Simulation summary

crystal	symmetry	system	method	remark	result	observed
Co5Al2In	I4/mmm, No. 139	-	WC	-	density of states within about 0.4 eV of the Fermi energy 0.991 states/eV per atom; near-EF spin polarization -40.65 %; largest atomic spin magnetic moment 1.784 μB	-
WC-type NbN	-	uniaxially strained by -3% along [11-20]	hybrid DFT (HSE06)	-	average volume per atom 10.5 Å3/atom	unstrained NbN (P-6m2): volume = 10.44 Å³/atom (diffraction)
ZrGe2O6	P-31m	-	DFT (PBEsol)	-	average volume per atom 10.5 Å3/atom	-
Ba2BN2H	R-3m	-	DFT (PBEsol)	-	enthalpy of formation -0.91 eV per atom	-
HfNb5	Cmmm, No. 65	-	DFT (PBEsol)	-	lowest Γ-point phonon frequency excluding acoustic modes (imaginary reported as negative) 92.98 cm⁻¹	-
CdGeAsSb	Cc, No. 9	-	DFT (PBEsol)	-	enthalpy of formation 0.01 eV per atom	-
Cd4S3Te	Pmn21	-	HISS	-	average volume per atom 27.2 Å3/atom	-
Mg2PN3	Cmc21, No. 36	uniaxially strained by -0.5% along [001]	SCAN+rVV10	-	theoretical minimum direct band gap 5.014 eV	-
TiCoAuGa	I-4m2, No. 119	external pressure of 4 GPa	LAK	-	density of states within about 0.2 eV of the Fermi energy 0.351 states/eV per atom; average vF 2.641 10⁵ m/s; near-EF spin polarization -19.62 %; largest atomic spin magnetic moment 1.665 μB	-
VMoN2	Amm2, No. 38	-	DFT-LDA	doubtful: it includes the strain energy of another functional's geometry	enthalpy of formation -1.43 eV per atom	-
ordered Mg0.5Zn0.5S	P-4m2, No. 115	+2% equibiaxial strain in (001)	DFT (r2SCAN)	-	a 3.974 Å; c 5.398 Å; density ρ 2.995 g cm⁻³; mean nearest-neighbor separation 2.384 Å; d_min(Zn–first shell) 2.366 Å; maximum distance from Zn to its first-shell neighbors 2.366 Å	-
ordered NbAs0.125P0.875	Cmm2, No. 35	+1.6% equibiaxial strain in (010)	MACE-MPA-0 (machine-learned potential)	-	lowest Γ-point phonon frequency excluding acoustic modes (imaginary reported as negative) 79.20 cm⁻¹	-
Ti3Nb2Pd	P4/mmm, No. 123	-	DFT (PBEsol)	-	a 3.177 Å; c 9.644 Å; density ρ 7.434 g cm⁻³; mean nearest-neighbor separation 2.756 Å; mean Pd–neighbor distance (8 nearest neighbors) 2.741 Å	-
ordered Si0.75Ge0.25	C2/m, No. 12	-	DFT (r2SCAN)	-	mean Si–neighbor distance (4 nearest neighbors) 2.372 Å	-
ordered In0.4Ga0.6As	I-4m2, No. 119	-	SevenNet-l3i5 (machine-learned potential)	-	lowest Γ-point phonon frequency excluding acoustic modes (imaginary reported as negative) 45.83 cm⁻¹	-
CdCu2Zn2Se5	R3m, No. 160	-	DFT (PBEsol)	-	lowest Γ-point phonon frequency excluding acoustic modes (imaginary reported as negative) 26.98 cm⁻¹	-
Sr2AuP	R-3m	-	PBEsol+D3	doubtful: it relaxed to a cell whose proportions differ from the given one's by over 8%	lowest Γ-point phonon frequency excluding acoustic modes (imaginary reported as negative) 73.24 cm⁻¹	-
BaPbCl4	P4/mmm, No. 123	-	DFT (r2SCAN)	-	theoretical minimum direct band gap 4.057 eV	-
TaWIr10	C2/m	-	SevenNet-0 (machine-learned potential)	-	enthalpy of formation -0.30 eV per atom	-
K2Li2TiTe4	C222, No. 21	-	DFT (r2SCAN)	without LO-TO splitting	maximum zone-center phonon frequency (no LO-TO splitting) 383 cm⁻¹	-
ordered Ga0.4Al0.6N	Imm2, No. 44	-	PET-OMat-S (machine-learned potential)	-	lowest Γ-point phonon frequency excluding acoustic modes (imaginary reported as negative) 136.4 cm⁻¹; κl,avg (300 K) 85.29 W/m-K; average lattice thermal conductivity of the isotopically pure crystal at 300 K 89.65 W/m-K	-
CaLiAl	P-62m, No. 189	-	hybrid DFT (HSE06)	doubtful: it includes the strain energy of another functional's geometry	enthalpy of formation -0.04 eV per atom	-
ZnInGa3	Cm, No. 8	-	optB88-vdW	-	density of states within about 0.2 eV of the Fermi energy 0.367 states/eV per atom	-
ZrMoS4	Pmmn, No. 59	uniaxially strained by +2.4% along [100]	rVV10	-	density of states within about 0.4 eV of the Fermi energy 0.620 states/eV per atom; strain energy per atom 4.908 meV/atom; uniaxial stress (+ tensile, − compressive) 2.890 GPa	-
Fe2NiPd	C2/m, No. 12	-	DFT (PBEsol)	-	average volume per atom 12.1 Å3/atom	-
MgPdO3	P6322, No. 182	-	DFT (PBEsol)	-	static relative permittivity 12.4	-
Nb2TaMo2	I4/mmm, No. 139	-	PBEsol+SOC	-	density of states within about 0.2 eV of the Fermi energy 0.792 states/eV per atom	-
SrNi2Si2N	I4/mmm, No. 139	uniaxially strained by +2% along [100]	PBEsol+DMFT	-	maximum PM-phase persistent d-shell moment 0.054 μB; max. d-shell μ_inst 0.974 μB; mass enhancement factor 1.168	-
Ti4WNi3	P4/mmm, No. 123	-	hybrid DFT (HSE06)	-	theoretical band gap Eg 0.00 eV	-
LiGaC	F-43m, No. 216	-	PET-OMat-S (machine-learned potential)	-	enthalpy of formation 0.10 eV per atom	-
Nb3W3Ge2Si	P-62m	-	MACE-MPA-0 (machine-learned potential)	-	G_VRH 89.12 GPa; polycrystalline Young's modulus (Hill) 236.8 GPa; C11 355.6 GPa; C12 171.9 GPa; C13 176.6 GPa; C33 313.5 GPa	-
Zr6WPt	I4/mmm, No. 139	[110] axis strained by -2.4%, remaining dimensions unchanged	PET-MAD-S 1.6 (machine-learned potential)	-	lowest Γ-point phonon frequency excluding acoustic modes (imaginary reported as negative) 93.26 cm⁻¹	-